Computed values

- rock-salt ScSb: DFT (r2SCAN) crystallographic density Dx 5.44 g/cc, signed distance to the hull of all other phases (positive above) -209 meV atom⁻¹, cohesive energy Ec 4.41 eV/atom, Fermi-level density of states 0.14 per eV per atom; vs experiment: cohesive energy 774 kJ/mol (heats of formation)
- orthorhombic calcium copper platinum oxide CaCuPt2O6 [Cmmm, no. 65], double counting: following, kelvin: 600: PBEsol+DMFT at 600 K, paramagnetic maximum persistent local moment μ_loc (one Cartesian component, paramagnetic DMFT) 0.8 μB, maximum instantaneous local moment along a single axis (DMFT) 0.92 μB
- AgBr [P-3m1]: hybrid DFT (HSE06) calculated bandgap energy 0.0 eV; vs experiment: AgBr (Fm-3m): band gap 2.5 eV (powder, UV-vis diffuse reflectance)
- hexagonal sodium niobium nitride NaNbN2 [P63/mmc, no. 194]: r2SCAN+rVV10 bulk elastic modulus 146 GPa